At the r2SCAN meta-GGA level, CuCrTe2 [R-3m] shows a net magnetic moment of 0.75 μB per atom.

According to mBEEF, Sn2CoAu4S7 [C2, monoclinic] (remark: not the ground state) has a net magnetic moment of 0.21 μB per atom.

At the GGA-PBEsol level, Ba4CuNiF12 [C2/m] (remark: doubtful) shows a net magnetic moment of 0.06 μB per atom.

According to PBEsol+SOC, PtCo [P4/mmm, tetragonal] (in the unit cell of RuPt) has a net magnetic moment of 1.13 μB per atom. As measured, unstrained PtCo (P4/mmm) has a net moment of 1.2 μB/atom.

According to r2SCAN meta-GGA, MnCrF6 [R-3, rhombohedral] (in the unit cell of CrNiF6) has a net magnetic moment of 0.12 μB per atom.

According to r2SCAN meta-GGA, HfMnCu2S4 [I-42m, tetragonal] has a net magnetic moment of 0.00 μB per atom.

At the HSE06 hybrid DFT level, PtUAs2 [P4/nmm, tetragonal] shows a net magnetic moment of 0.52 μB per atom.

According to GGA-PBEsol, MnPtSrGe2 [I-4m2, tetragonal] has a net magnetic moment of 0.61 μB per atom.

According to PBE0, MnNiV2O7 [C2] (remark: not the ground state) has a net magnetic moment of 0.64 μB per atom.

According to GGA-PBEsol, In2Au3Co [Cm, monoclinic] has a net magnetic moment of 0.23 μB per atom.

At the LDA+U level, C14H20MnN2S10 [P-1] shows a net magnetic moment of 0.11 μB per atom.

At the r2SCAN meta-GGA level, Co5Pt2Fe3 [P4/mmm, tetragonal] shows a net magnetic moment of 1.87 μB per atom.

According to GGA-PBEsol, Al8PdIrFe6 [I4/mmm, tetragonal] has a net magnetic moment of 0.20 μB per atom.

According to DFT-LDA, U2Co3Si [P63/mmc] (+1.2% biaxial strain in the (0001) plane) has a net magnetic moment of 0.00 μB per atom.

At the r2SCAN meta-GGA level, Sc2Fe2CSn2 [C2/m, monoclinic] (alternating spin-up and spin-down (010) planes) shows a net magnetic moment of 0.00 μB per atom.

According to optB88-vdW, Co5Si3 [Cmmm] has a net magnetic moment of 0.08 μB per atom.

At the HISS level, Pt4FePd3 [P4/mmm, tetragonal] (in the unit cell of Mn3FePt4) shows a net magnetic moment of 0.87 μB per atom.

According to DFT-LDA, Co3CuAl2 [P3m1] (at 4.5 GPa) has a net magnetic moment of 0.25 μB per atom.

At the GGA-PBEsol level, GdBaS2 [R-3m, rhombohedral] ((0001) plane strained biaxially by -1.2%) shows a net magnetic moment of 1.72 μB per atom.

According to HSE06 hybrid DFT, Fe6Cu3PdNi2 [P4/mmm] (-0.75% biaxial strain in the (001) plane) has a net magnetic moment of 1.67 μB per atom.

According to r²SCAN+rVV10, CdAl2Co4Mn [Pmmm, orthorhombic] has a net magnetic moment of 0.79 μB per atom.

According to BEEF-vdW, RuHf3Ca4O12 [P4/mmm, tetragonal] has a net magnetic moment of 0.10 μB per atom.

According to r2SCAN meta-GGA, MnCaO2 [Pmmn, orthorhombic] (pressurized to 2 GPa) has a net magnetic moment of 1.25 μB per atom.

According to r2SCAN meta-GGA, RhCo3P [Pm-3m] has a net magnetic moment of 1.17 μB per atom.

At the HSE06 hybrid DFT level, In3ZnCo8Mn4 [Pm-3m, cubic] shows a net magnetic moment of 1.77 μB per atom.

According to MS0, Sn2InNi9 [P4/mmm, tetragonal] has a net magnetic moment of 0.28 μB per atom.

According to mBEEF, VTe2 [P-6m2] (on the lattice of MoTe2) has a net magnetic moment of 0.33 μB per atom.

At the HSEsol level, Ce2PdPt5Al4 [Cmmm] (on the lattice of Ca2PdPt5Al4) shows a net magnetic moment of 0.17 μB per atom.

At the rMS-RPBEl level, Mg2Sc3MnS8 [R-3m] (at 3 GPa) shows a net magnetic moment of 0.29 μB per atom.

According to N12, CuCo2Ca2 [Immm, orthorhombic] (all spins aligned parallel) (remark: doubtful) has a net magnetic moment of 0.28 μB per atom.

At the r2SCAN meta-GGA level, NiPdMn2Sb2 [R3m, rhombohedral] shows a net magnetic moment of 1.37 μB per atom.

According to GGA-PBEsol, Al3CuTi2 [P63/mmc, hexagonal] ([11-20], [0001] shear strain component = +1.2%) has a net magnetic moment of 0.10 μB per atom.